Calculated properties

We ran r2SCAN+U on SrFe3O(PO4)3 in P21/m (at 300 K) and found that its κ_lat (a axis) is 1.8 W m-1 K-1, its lattice thermal conductivity κ_l in the b direction is 4.0 W m-1 K-1 and its lattice thermal conductivity along [001] is 1.7 W m-1 K-1.
We ran r2SCAN+rVV10 on Be1 Li2 Si1 Te4 in #82 (temperature: 300 K) and found that its κ_L is 6.0 W m-1 K-1, its lattice thermal conductivity without isotope scattering is 6.2 W m-1 K-1, its phonon thermal conductivity κ_ph in grains of size 100 nm is 3.2 W m-1 K-1, its lattice thermal diffusivity is 4.4 mm²/s, its constant-volume volumetric heat capacity ρc_v is 1.36 MJ/(m³ K) and its heat-capacity-weighted anharmonic linewidth-to-frequency ratio in percent is 1.6.
When Ag1 Cr4 Mn1 Se8 in #216 (temperature: 600 K) is calculated with DFT-r2SCAN (remark: metallic, and in good metals electrons carry most of the heat; the lattice part leaves out scattering by electrons, so may be too high), the κ_L is 2.6 W m-1 K-1, the lattice thermal conductivity without isotope scattering is 2.6 W m-1 K-1, the phonon thermal conductivity κ_ph in grains of size 100 nm is 1.7 W m-1 K-1, the lattice thermal diffusivity is 1.4 mm²/s, the constant-volume volumetric heat capacity ρc_v is 1.88 MJ/(m³ K) and the heat-capacity-weighted anharmonic linewidth-to-frequency ratio in percent is 2.2.
We ran DFT-r2SCAN on Rh1 Sb1 Se1 in #198 (temperature: 300 K) and found that its κ_L is 16 W m-1 K-1, its lattice thermal conductivity without isotope scattering is 17 W m-1 K-1, its phonon thermal conductivity κ_ph in grains of size 100 nm is 8.5 W m-1 K-1, its lattice thermal diffusivity is 8.3 mm²/s, its constant-volume volumetric heat capacity ρc_v is 1.94 MJ/(m³ K) and its heat-capacity-weighted anharmonic linewidth-to-frequency ratio in percent is 0.25.
We ran DFT-r2SCAN on Cd1 Mg5 O6 in #12 (temperature: 300 K) and found that its κ_L is 9.1 W m-1 K-1, its lattice thermal conductivity without isotope scattering is 9.4 W m-1 K-1, its phonon thermal conductivity κ_ph in grains of size 100 nm is 5.7 W m-1 K-1, its lattice thermal diffusivity is 2.8 mm²/s, its constant-volume volumetric heat capacity ρc_v is 3.22 MJ/(m³ K) and its heat-capacity-weighted anharmonic linewidth-to-frequency ratio in percent is 1.6.
When Mg1 O6 Ru2 in #162 (temperature: 600 K) is calculated with DFT-r2SCAN, the κ_lat (a axis) is 2.8 W m-1 K-1, the lattice thermal conductivity κ_l in the b direction is 2.8 W m-1 K-1 and the lattice thermal conductivity along [001] is 1.8 W m-1 K-1.
We ran r2SCAN+U on Mn2 Ni1 O24 P6 Ti3 in #146 (temperature: 600 K) and found that its κ_lat (a axis) is 1.8 W m-1 K-1, its lattice thermal conductivity κ_l in the b direction is 1.8 W m-1 K-1 and its lattice thermal conductivity along [001] is 1.5 W m-1 K-1.
When BaSe3 in Pc (at 300 K) is calculated with r2SCAN+rVV10, the κ_lat (a axis) is 0.51 W m-1 K-1, the lattice thermal conductivity κ_l in the b direction is 0.47 W m-1 K-1 and the lattice thermal conductivity along [001] is 0.46 W m-1 K-1. When BaSe3 (P-421m) is measured, the thermal conductivity is 1.07 W/(m K) (polycrystal, 295 K, total thermal conductivity of a semiconductor).